| formula | space group | case | theory | remark | result | lab value |
|---|---|---|---|---|---|---|
| HfTi3O8 | C222 | - | HSE06 | - | calculated smallest valence-to-conduction band gap at the same k-point 3.745 eV | - |
| tetragonal HfTiO₄ | I4₁md | (001) plane strained biaxially by +0.75% | PBEsol | - | out-of-plane strain normal to (001) -0.465 % | - |
| monoclinic CSi₂O₆ | C2 | - | MACE-MPA-0+D3(BJ) (machine-learned potential) | - | lowest optical phonon frequency at Γ (imaginary shown as negative) 135.9 1/cm | - |
| cubic BaZrO₃ | - | initial symmetry R3m | LDA | - | ΔE relative to Pm3̄m 0.00 meV atom⁻¹; Poisson's ratio ν_H in the Hill approximation 0.253; speed of sound (longitudinal, polycrystalline) 6.998 km s⁻¹; shear sound speed (polycrystalline) 4.025 km s⁻¹; Debye temperature (elastic) 548.0 K | Poisson's ratio = 0.31, Debye temperature = 544 K (from elastic constants, ultrasonic pulse echo) |
| Fe2Co3Pt3 | R-3m | - | EAM (force field) | without LO-TO splitting | ω_max(Γ) 278 1/cm | - |
| cubic KNaSe | F4̄3m | - | PBEsol | - | E_form -1.02 eV per atom | - |
| trigonal InGaB₂N₄ | P3m1 | - | HSE06@PBE | - | calculated smallest valence-to-conduction band gap at the same k-point 1.731 eV | - |
| gamma-Ge₃N₄ | - | (111) plane strained biaxially by -1% | LDA | - | E_strained − E_unstrained 4.539 meV atom⁻¹; mean biaxial stress (tension positive) -6.783 GPa | - |
| monoclinic In₄Te₂SeS | Cm | - | PET-OMAD-S+D3(BJ) (machine-learned potential) | - | atomic volume 29.4 Å^3/atom | - |
| tetragonal TiWAl₆ | P4/mmm | - | PET-OMat-S (machine-learned potential) | - | G_VRH 80.65 GPa; polycrystalline Young's modulus (Hill) 198.0 GPa; c11 187.7 GPa; c12 110.7 GPa; c13 60.02 GPa; c33 254.7 GPa | - |
| tetragonal Ba₂AlTaO₆ | P4/mmm | - | PBE | - | B_0 154 GPa | - |
| rhombohedral BaTiO₃ | R3m | +2.4% (0001) biaxial strain, out-of-plane dimension fixed | r2SCANh | - | calculated band gap 3.91 eV | BaTiO3 (P4mm): band gap = 3.3 eV (n-type) |
| tetragonal SnHfGe₂ | P4̄m2 | - | PW91 | - | mean carrier speed at the Fermi energy 3.341 10⁵ m/s | - |
| Al3B5N8 | Pmm2 | - | rev-vdW-DF2 | doubtful | m_h* (harmonic average over directions) 1.228 mₑ | - |
| monoclinic Cs₃KAg₂Sb₂ | Pm | (001) plane strained biaxially by +1.5% | revPBE | - | calculated band gap 1.17 eV | - |
| Ni2CuSn | F-43m | - | PBE | - | atomic volume 13.5 Å^3/atom | Ni2CuSn (Fm-3m): volume = 13.05 Å³/atom (diffraction) |
| CoRhNiAl3 | P3m1 | on the lattice of IrRhNiAl3 | PBE | - | net spin moment 0.13 Bohr magnetons per atom | - |
| O3-NaRhO₂ | - | - | r2SCAN | - | average electron effective mass 0.90 mₑ | - |
| orthorhombic RuCoB | Fmmm | - | LDA | doubtful: it includes the strain energy of another functional's geometry | E_form -0.15 eV per atom | - |
| trigonal Cu₂InScO₄ | P3̄1m | under uniaxial strain of +3% in the [0001] direction | HSE06 | - | calculated band gap 2.33 eV | - |
| hcp Ag | P63/mmc | +1.5% biaxial strain in the (0001) plane, other dimensions held | PET-OMat-S (machine-learned potential) | - | E_strained − E_unstrained 4.740 meV atom⁻¹; mean biaxial stress (tension positive) 2.643 GPa | - |
| Ga3AlN2P2 | P3m1 | +2% biaxial strain in the (11-20) plane, other dimensions held | PET-OMat-S (machine-learned potential) | - | E_strained − E_unstrained 9.428 meV atom⁻¹; mean biaxial stress (tension positive) 4.484 GPa | - |
| orthorhombic Zn₃S₂Se | C222 | [010] axis strained by +2.4%, remaining dimensions unchanged | PET-MAD-S 1.6+D3(BJ) (machine-learned potential) | - | E_strained − E_unstrained 4.236 meV atom⁻¹; σ (uniaxial, tension positive) 3.025 GPa | - |
| monoclinic HfZrO₄ | P2₁/m | +4.5% [100]/[010] shear strain | PBE | - | calculated smallest valence-to-conduction band gap at the same k-point 4.234 eV | - |
| trigonal CrTiHfN₃ | P3m1 | under uniaxial strain of +2.4% in the [0001] direction | r2SCAN+rVV10 | - | mean density of states in a window of roughly ±0.4 eV centred on E_F 0.278 states/eV per atom; highest spin moment of any atom 2.512 μ_B | - |
| rock-salt MgO | - | - | LDA | - | mass density 3.713 g/cm3; mean nearest-neighbor separation 2.081 Å; unit-cell parameter a 4.162 Å; minimum distance from Mg to any other atom 2.081 Å | density = 3.5 g/cm³ (pore-free), a = 4.211 Å (powder, 294 K, Debye-Scherrer X-ray diffraction) |
| α-Ti | P63/mmc | - | PBE | doubtful: it includes the strain energy of another functional's geometry | ΔE relative to P6/mmm 4.85 meV atom⁻¹ | - |
| TaMnB2 | Amm2 | +1.5% biaxial strain in the (010) plane, other dimensions held | vdW-DF-C09 | - | mean density of states in a window of roughly ±0.2 eV centred on E_F 0.543 states/eV per atom; mean carrier speed at the Fermi energy 2.988 10⁵ m/s; near-E_F spin polarization 34.76 %; highest spin moment of any atom 1.744 μ_B | - |
| macedonite (PbTiO₃) | - | - | PBEsol | - | unit-cell parameter a 3.875 Å; mass density 7.998 g/cm3; mean nearest-neighbor separation 1.999 Å; shortest Pb–neighbor distance in the first coordination shell 2.509 Å; first-shell Pb bond distance (max.) 2.782 Å | a = 3.9 Å (tetragonal perovskite, ceramic, 300 K, powder XRD), density = 7.9 g/cm³ (single crystal) |
| orthorhombic NbZrV₂Si₄ | Pmm2 | - | MACE-MPA-0 (machine-learned potential) | - | atomic volume 15.2 Å^3/atom | - |
| rhombohedral LaNdH₆ | R3̄m | - | PBE | - | unit-cell parameter a 3.866 Å; unit cell dimension c 18.94 Å; mass density 5.877 g/cm3; mean nearest-neighbor separation 2.338 Å; shortest H–neighbor distance in the first coordination shell 2.325 Å; first-shell H bond distance (max.) 2.730 Å | - |
| orthorhombic P₂Se₅ | Fdd2 | - | LDA | - | m_h* (harmonic average over directions) 0.853 mₑ | - |